DFT results

1. tetragonal K2Ti2F4Br3Cl (No. 107): r2SCAN meta-GGA volume 22.5 Å³ per atom
2. rhombohedral Al2O3 (No. 160), +1.5% biaxial strain in the (0001) plane: r2SCAN meta-GGA volume 9.2 Å³ per atom; vs experiment: unstrained Al2O3 (R-3c): volume 8.50 Å³/atom (diffraction)
3. rhombohedral Li5Cl4F (No. 166): r2SCAN meta-GGA volume 14.9 Å³ per atom
4. rhombohedral Ba2BN2I (No. 166): PET-OMAD-S (machine-learned potential) volume 26.4 Å³ per atom
5. rhombohedral Pb4SSe2Te (No. 160), at 4 GPa: r2SCAN meta-GGA volume 28.0 Å³ per atom
6. Ta3CN2 (P-62m): r2SCAN meta-GGA volume 11.0 Å³ per atom
7. orthorhombic Ca4MgTe5 (No. 71): HISS volume 31.3 Å³ per atom
8. orthorhombic Sr2Ru2NiIrAs4 (No. 21): HISS volume 19.3 Å³ per atom
9. tetragonal Y3PdCu2 (No. 123): r2SCAN+D3(BJ)+SOC volume 20.6 Å³ per atom
10. monoclinic CsRbK2Au2Sb2 (No. 6), -1% biaxial strain in the (001) plane: DFT (PBEsol) volume 35.6 Å³ per atom
11. gamma-Ca2SiO4 (Pnma): r2SCAN+D3(BJ)-ATM volume 13.6 Å³ per atom; vs experiment: volume 13.72 Å³/atom (diffraction)
12. hexagonal Hf3N (No. 182): DFT (PBEsol) volume 17.0 Å³ per atom